Computed values

## CuMn<sub>2</sub>InTe<sub>4</sub> in #121
r2SCAN results
computed energy gap: 1.20 eV

## SrAs<sub>2</sub>S<sub>4</sub> in #1
GW (G0W0 from HSE06) results
computed energy gap: 2.77 eV

## Cd<sub>2</sub>Pb<sub>2</sub>ZnSe<sub>5</sub> in #160, on the lattice of Cd2Hg2ZnSe5
optB86b-vdW results
computed energy gap: 0.71 eV

## Bi8PdRh3 in C2/m
r²SCAN+D3(BJ)-ATM results
computed energy gap: 0.00 eV

## α-SrSiO3 in C2/c, +3.6% biaxial strain in the (001) plane
GW (G0W0 from PBEsol) results
computed energy gap: 6.84 eV

## C<sub>3</sub>BrN in #11, on the lattice of C3ClN
HSE06+D3 results
computed energy gap: 4.67 eV

## HfTi<sub>3</sub>Pd<sub>2</sub> in #99
r²SCAN+SOC results
computed energy gap: 0.00 eV

## HfNi<sub>6</sub>Sb in #123
HSE06 results
computed energy gap: 0.00 eV

## CsKAg2Te2 in P-3m1, on the lattice of CsKNa2Te2
HSE06 results
computed energy gap: 1.45 eV

## MgTiIrAl in #216
r2SCAN results
computed energy gap: 1.12 eV

## Mg2Hg3Zn3Te8 in P3m1
B1WC results
computed energy gap: 0.97 eV

## Ag<sub>2</sub>ZnSiS<sub>2</sub>TeSe in #1
r2SCAN results
computed energy gap: 1.00 eV

## Al<sub>2</sub>TeSe in #160, on the lattice of Ga2TeSe
r²SCAN+rVV10 results
computed energy gap: 1.17 eV

## Zr2NiGa3 in R-3m
HSE06 results
computed energy gap: 0.00 eV

## Cs<sub>2</sub>LiAlCl<sub>6</sub> in #225, on the lattice of Cs2LiScCl6
evGW@r²SCAN results
computed energy gap: 7.44 eV

## Na2TlInBr4 in P2/m, +3% uniaxial strain along [100], other dimensions held
r2SCAN results
computed energy gap: 2.82 eV

## La<sub>2</sub>ScZrP<sub>4</sub> in #10, on the lattice of Y2ScZrP4
r2SCAN results
computed energy gap: 0.00 eV

## CsIrS2 in P-3m1, #164
AK13 results
computed energy gap: 1.96 eV

## Sr2AuCu in Amm2
HSE06 results
computed energy gap: 0.00 eV

## Cs2ZnPo2 in P-1
DSH results
computed energy gap: 2.49 eV

## BaCu3B2 in P6/mmm
LDA results
computed energy gap: 0.00 eV

## K<sub>2</sub>AgRhF<sub>6</sub> in #225
DD-r²SCANH results
remark: doubtful: the step to a band edge, which was taken from another method's bands, may not hold here
computed energy gap: 5.48 eV

## AgAl in P4mm
HSEsol+SOC results
computed energy gap: 0.00 eV

## Na<sub>2</sub>TlCl<sub>3</sub> in #71
RS-DDH results
computed energy gap: 5.42 eV

## Hg<sub>4</sub>SSe<sub>2</sub>Te in #115, on the lattice of Cd4SSe2Te
r²SCAN+D4 results
computed energy gap: 0.00 eV

## MgO2 in Pnnm
CAM-B3LYP results
computed energy gap: 9.38 eV
experiment: MgO2 (Pa-3): optical gap 4.41 eV (nanostructure, UV-Vis absorption)

## ScPt<sub>7</sub> in #225
HSE06 results
computed energy gap: 0.00 eV

## ScFeGa5 in P4/mmm
HSE06 results
computed energy gap: 0.00 eV

## VTiSiC3 in P3m1
BEEF-vdW results
computed energy gap: 0.00 eV

## Be<sub>6</sub>S<sub>5</sub>O in #157
r2SCAN results
computed energy gap: 3.87 eV

## Sr2Au in Cmce, on the lattice of Ba2Au
AM05 results
remark: doubtful: it relaxed to a cell whose proportions differ from the given one's by over 8%
computed energy gap: 0.00 eV

## Cu<sub>2</sub>SnCl<sub>6</sub> in #146, +3% biaxial strain in the (0001) plane
rVV10 results
computed energy gap: 0.33 eV